{"formula": "Ga6AlSb7", "sg": "Imm2, #44", "case": "at 6 GPa", "xc": "r2SCAN", "average volume per atom [A^3/atom]": 26}
{"formula": "ZnSiSe3", "case": "sheet", "xc": "MACE-MPA-0 (machine-learned potential)", "remark": "without LO-TO splitting", "maximum zone-center phonon frequency (no LO-TO splitting) [cm⁻¹]": 346}
{"formula": "Ga4AlN5", "sg": "I-4m2, #119", "case": "+1.5% biaxial strain parallel to (100)", "xc": "GFN1-xTB (tight binding)", "average volume per atom [A^3/atom]": 13}
{"formula": "RhCo3", "sg": "P21/m, #11", "case": "-3% biaxial strain parallel to (100)", "xc": "LDA", "length of lattice vector a [Å]": 6.051, "unit cell dimension b [Å]": 2.452, "c [Å]": 5.722, "crystallographic density Dx [g cm⁻³]": 10.96, "mean nearest-neighbour (NN) spacing [Å]": 2.385, "shortest Rh nearest-neighbour distance [Å]": 2.392}
{"formula": "Mn2PtCo", "sg": "C2/m, #12", "case": "at 7.5 GPa", "xc": "MACE-MPA-0 (machine-learned potential)", "average volume per atom [A^3/atom]": 12}
{"formula": "gallium phosphide", "sg": "R-3m, #166", "case": "at 4 GPa", "xc": "LDA", "wavenumber of the lowest-lying optical phonon at the Brillouin zone centre (negative if imaginary) [cm⁻¹]": 68.02}
{"formula": "h-BN", "sg": "P63/mmc", "case": "+3% uniaxial strain along [0001], other dimensions held", "experiment": "BN (hexagonal (layered), P63/mmc): smallest direct gap 6.42 eV (film, 300 K, photocurrent excitation spectroscopy)", "xc": "GW (G0W0@PBE)", "calculated direct gap Eg,dir [eV]": 5.356}
{"formula": "MgZn3O4", "sg": "Cm, #8", "case": "+2.4% biaxial strain parallel to (100)", "xc": "MACE-MPA-0 (machine-learned potential)", "remark": "without LO-TO splitting", "maximum zone-center phonon frequency (no LO-TO splitting) [cm⁻¹]": 487}